rhombohedral Sc4PdNi2Cu in R-3m, -0.5% isotropic strain within the (10-10) plane
functional: r2SCAN
volume: 16.4 Å³ per atom

trigonal Cd2STe in P3m1
functional: WC
volume: 29.1 Å³ per atom

Li2HgSnSeTe3 in Cm, +1.6% uniaxial strain along [010]
functional: LDA
volume: 29.4 Å³ per atom

monoclinic SrH4O2BrCl in Cm
functional: PBEsol
remark: doubtful
volume: 17.8 Å³ per atom

RuO2 in P42/mnm
functional: HSE06
volume: 10.2 Å³ per atom
measured: volume 10.46 Å³/atom (diffraction)

wolframite InTaO4, +1% isotropic strain within the (001) plane
functional: PBEsol
volume: 12.2 Å³ per atom
measured: unstrained InTaO4 (P2/c): volume 11.98 Å³/atom (diffraction)

orthorhombic VRh in Cmmm, +3% isotropic strain within the (100) plane
functional: r2SCAN
volume: 13.8 Å³ per atom
measured: unstrained VRh (P4/mmm): volume 13.58 Å³/atom (diffraction)

tetragonal ZrRuNiSi2 in I-4m2
functional: HISS
volume: 14.2 Å³ per atom

BiInSb2S6 in Cm, at 2 GPa
functional: vdW-DF3-opt1
volume: 22.9 Å³ per atom

hexagonal SrMg5 in P6/mmm
functional: r2SCAN
volume: 27.9 Å³ per atom

cubic Cs2LiSb in F-43m
functional: vdW-DF-cx
volume: 36.8 Å³ per atom

Pd2Cu3In3 in P-62m
functional: HSE06
volume: 16.8 Å³ per atom

rhombohedral SrBi2SnO6 in R3
functional: MACE-MPA-0 (machine-learned potential)
volume: 16.1 Å³ per atom

zinc-blende BeS, +0.75% isotropic strain within the (110) plane
functional: r2SCAN
volume: 14.6 Å³ per atom

cubic Cs2CdSnI6 in Fm-3m
functional: WC
volume: 44.2 Å³ per atom

rhombohedral Al4Te2SeS in R3m
functional: LDA
volume: 25.9 Å³ per atom

TiP-type ZrAs in P63/mmc, at 2.5 GPa
functional: r2SCAN
volume: 20.1 Å³ per atom
measured: ZrAs (P63/mmc) at ambient pressure: volume 20.16 Å³/atom (diffraction)

monoclinic BaSr2Zn3O6 in C2, P = 6 GPa
functional: rigid-ion Morse (force field)
volume: 14.8 Å³ per atom

tetragonal CoRu3Sn8 in P422
functional: r2SCAN
volume: 19.2 Å³ per atom

hexagonal InFeO3
functional: HSE06
remark: not the ground state
volume: 11.8 Å³ per atom
measured: volume 11.67 Å³/atom (296 K, diffraction)

orthorhombic CaZn2GaAl in F222
functional: HSE06
volume: 19.4 Å³ per atom

rhombohedral YGa3N4 in R3m
functional: LDA
volume: 12.6 Å³ per atom

chalcopyrite AgInTe2, P = 1.5 GPa
functional: r2SCAN
volume: 33.0 Å³ per atom
measured: AgInTe2 (I-42d) at ambient pressure: volume 33.02 Å³/atom (diffraction)

monoclinic In2Ga2TeSe5 in Cm
functional: PET-OMat-S+D3(BJ) (machine-learned potential)
volume: 26.6 Å³ per atom

La6Te4SO in C2/m
functional: HSE06
volume: 29.0 Å³ per atom

monoclinic CsRb3K2Tl2Te4 in Pm
functional: PBE0-1/3
volume: 47.7 Å³ per atom

tetragonal Sc3Os2Au in P4/mmm
functional: PBEsol
volume: 16.9 Å³ per atom

orthorhombic W2N in Pnnm
functional: r2SCAN
volume: 12.2 Å³ per atom

orthorhombic MgCdZnSe3 in Imm2
functional: PET-OMAD-S (machine-learned potential)
volume: 25.5 Å³ per atom

rhombohedral Ti3S3Se2Te in R3
functional: vdW-DF-C09
volume: 20.8 Å³ per atom

rhombohedral Pt4Si3Ge in R3m
functional: PBEsol
volume: 15.0 Å³ per atom

Li3Ti3Ir3SnSi2 in Imm2, +0.75% biaxial strain in the (100) plane
functional: r2SCAN+D3(BJ)-ATM+SOC
volume: 13.9 Å³ per atom